Simulation summary

At the SevenNet-0 (machine-learned potential) level, Y₄Al₃GaO₁₂ in P1̄ (remark: without LO-TO splitting) shows a top optical phonon of 678 cm-1.

According to DFT (PBEsol), In₂Ga₂N₃As in Pmm2 (remark: without LO-TO splitting) has a top optical phonon of 543 cm-1.

According to DFT (PBEsol), Ba₄Ge₂SeS₇ in P1 (cell parameters taken from Ba₄Si₂SeS₇) (remark: without LO-TO splitting) has a top optical phonon of 401 cm-1.

At the r2SCAN meta-GGA level, Ba₂YAg₅S₆ in C2/m (biaxially strained by -0.5% in the (010) plane) (remark: without LO-TO splitting) shows a top optical phonon of 328 cm-1.

At the EAM (force field) level, Pt₈NiPd in P4/m (biaxially strained by -0.8% in the (001) plane) (remark: without LO-TO splitting) shows a top optical phonon of 191 cm-1.

At the GFN1-xTB (tight binding) level, 3R-MoSe₂ in R3m (-3% axial strain in the [112̄0] direction) (remark: doubtful: it relaxed to a cell whose proportions differ from the given one's by over 8%; without LO-TO splitting) shows a top optical phonon of 294 cm-1. When MoSe2 (monolayer, P63/mmc) is measured, the highest zone-centre phonon is 355.1 cm⁻¹ (monolayer, 4 K, near-resonant Raman).

At the r2SCAN meta-GGA level, Li₂CsCl₃ in Immm (remark: without LO-TO splitting) shows a top optical phonon of 358 cm-1.

According to HSE06 hybrid DFT, RbMgBi in P4/nmm (biaxially strained by -0.75% in the (110) plane) (remark: without LO-TO splitting) has a top optical phonon of 247 cm-1.

According to r2SCAN meta-GGA, CaIrO3-type MgSiO₃ (+1% axial strain in the [010] direction) (remark: without LO-TO splitting) has a top optical phonon of 828 cm-1. In experiments on unstrained MgSiO3 (R-3), the highest zone-centre phonon is 802 cm⁻¹ (powder, 293 K, Raman spectroscopy).

According to DFT (PBEsol), Mn₂HfGeN₄ in Cm (remark: not the ground state; without LO-TO splitting) has a top optical phonon of 799 cm-1.

At the DFT-LDA level, KGaGeS₄ in I4̄ (remark: without LO-TO splitting) shows a top optical phonon of 393 cm-1.

At the PET-OMAD-S (machine-learned potential) level, BN in F4̄3m (+3.6% axial strain in the [001] direction) (remark: without LO-TO splitting) shows a top optical phonon of 1034 cm-1. Measurements on unstrained BN (zinc blende (cubic), F-43m) find a highest zone-centre phonon of 1056 cm⁻¹ (Raman scattering).

At the DFT (PBEsol) level, Ag₂In₂SnSb in P4̄m2 (remark: without LO-TO splitting) shows a top optical phonon of 143 cm-1.

According to rVV10, ZrTiSe₂Te₂ in P3m1 (remark: without LO-TO splitting) has a top optical phonon of 265 cm-1.

According to DFT (PBEsol), VTiSiC₃ in P3m1 (at a pressure of 6 GPa) (remark: without LO-TO splitting) has a top optical phonon of 812 cm-1.

According to r²SCAN+D3(BJ), LiAlO₂ in I4̄2d (remark: without LO-TO splitting) has a top optical phonon of 781 cm-1.

At the HSE06 hybrid DFT level, PdNiSi in P4/nmm (remark: without LO-TO splitting) shows a top optical phonon of 437 cm-1.

According to r2SCAN meta-GGA, AgIn₃Sb₂Te₂ in P4̄m2 (biaxially strained by +1% in the (001) plane) (remark: without LO-TO splitting) has a top optical phonon of 177 cm-1.

According to DFT (PBEsol), Na₂Cu₂HfTe₄ in C2/m (remark: without LO-TO splitting) has a top optical phonon of 175 cm-1.

At the vdW-DF-cx level, AgCu₂PSe₄ in I4̄2m (remark: without LO-TO splitting) shows a top optical phonon of 347 cm-1.

According to MACE-MPA-0 (machine-learned potential), Be₂GeTiP₄ in I4̄ (remark: without LO-TO splitting) has a top optical phonon of 446 cm-1.

At the PET-OMAD-S (machine-learned potential) level, SrHg in Pm3̄m (remark: without LO-TO splitting) shows a top optical phonon of 90 cm-1.

At the PET-OMat-S+D3(BJ) (machine-learned potential) level, POF in Pna2₁ (remark: without LO-TO splitting) shows a top optical phonon of 920 cm-1.

At the r2SCAN meta-GGA level, BeSe in P42/mnm (remark: without LO-TO splitting) shows a top optical phonon of 566 cm-1. As measured, BeSe (F-43m) has a highest zone-centre phonon of 501 cm⁻¹ (film, Raman scattering).